DFT results

Calculations on TaNb2AsO10 (#8) (under 8 GPa) with r²SCAN0 yield a theoretical band gap of 5.04 eV. Calculations on CaSi2 (#136) with DFT (PBEsol) yield a theoretical band gap of 0.00 eV. In experiments on CaSi2 (3-layer polytype, R-3m), the band gap is 0 eV (metallic, no gap). Calculations on InGa3BP5 (#160) (-2.25% isotropic strain within the (11-20) plane) with evGW0@r²SCAN (remark: doubtful: the result may owe much to the strain of another method's geometry) yield a theoretical band gap of 0.85 eV. With r2SCAN meta-GGA, we obtain for Ca2Zn5Al2 (#123) (same cell size and shape as Ca2Ag5Al2) a theoretical band gap of 0.00 eV.